Simulation summary

With GGA-PBEsol, we obtain for Ba2Ti2S5O [I4/mmm] a bulk elastic modulus of 89 GPa. With GGA-PBEsol, we obtain for Y4AsPSe3 [P-6m2] a bulk elastic modulus of 60 GPa. Measurements on CaS (Fm-3m) find a bulk modulus of 64 GPa (high-pressure equation of state). Calculations on rock-salt CaS [Fm-3m] with vdW-DF-cx yield a bulk elastic modulus of 61 GPa. Calculations on Bi4Se3SCl4 [Pm] with MACE-MPA-0+D3(BJ) (machine-learned potential) yield a bulk elastic modulus of 26 GPa.